First-principles data

compound, space group, method, spin moment per Co atom [μB], observed
CoSb2O6, No. 136, vdW-DF-cx, 2.47, "ordered moment 3.3 μB (for Co, give or take 0.2, extrapolated to 0 K, by neutron diffraction)"